Q: What does DFT-PBE give for Ca₂Co₁₀Bi₃ (space group R3m)?
A: The net magnetic moment μ is 1.09 μB/atom.

Task: estimate the DFT-PBE result for beta-FeB (space group Pnma).
Answer: net magnetic moment μ 0.59 μB/atom
In experiments on it, the saturation moment per atom is 0.549 μB (powder, magnetometry).

Q: What does DFT-r2SCAN give for MnAu (space group Pm-3m) (+1% uniaxial strain along [001])?
A: The net magnetic moment μ is 0.00 μB/atom.

Task: estimate the DFT (LDA) result for CoCu₃Al₃ (space group R3m) (+2.4% biaxial strain in the (0001) plane).
Answer: net magnetic moment μ 0.07 μB/atom

Q: What does DFT-PBEsol give for Fe₃Pt₂Pd₃Ag₄ (space group P2/m) (on the lattice of Fe3Pt2Pd3Ni4)?
A: The net magnetic moment μ is 0.89 μB/atom.

Q: What does PBE+U give for NaCrVO₄ (space group Pnma)?
A: The net magnetic moment μ is 0.57 μB/atom.

Task: estimate the optB88-vdW result for BiFeO2S (space group Pmm2).
Answer: net magnetic moment μ 0.69 μB/atom

Task: estimate the DFT-PBEsol result for FeAu₂Ni (space group P4/mmm) (remark: not the ground state).
Answer: net magnetic moment μ 0.91 μB/atom

Q: What does DFT-PBE give for Mn3TeO6 (space group R-3) (+2% biaxial strain in the (0001) plane) (remark: not the ground state)?
A: The net magnetic moment μ is 1.50 μB/atom.

Task: estimate the PW91 result for MnNbP2 (space group P-3m1).
Answer: net magnetic moment μ 0.46 μB/atom

Q: What does DFT-PBE give for MgMnOTe (space group Pm)?
A: The net magnetic moment μ is 0.05 μB/atom.

Task: estimate the DFT-PBE result for LaNiGeSi (space group Pnma).
Answer: net magnetic moment μ 0.00 μB/atom